Relaxed structures from a DFT study of diamond (Fd-3m) with B on 3.12% of the C sites (5.5×10²¹ cm⁻³); periodic array of neutral dopants, at the undoped r2SCAN lattice

They can include metastable forms, forms that only their symmetry keeps from distorting, and reference structures, such as a clean host or a free molecule. Many lattices were held, and may come from another functional.

A doped cell (BC31), relaxed in r2SCAN on the undoped crystal's lattice:
{"group": "I-43m", "cell": {"a": 7.119}, "sites": [["B", "2a", 0, 0, 0], ["C", "6b", 0, 0, 0.5], ["C", "8c", 0.1284, 0.1284, 0.8716], ["C", "24g", 0.0009, 0.2506, 0.7494], ["C", "24g", 0.1242, 0.1242, 0.3749]]}
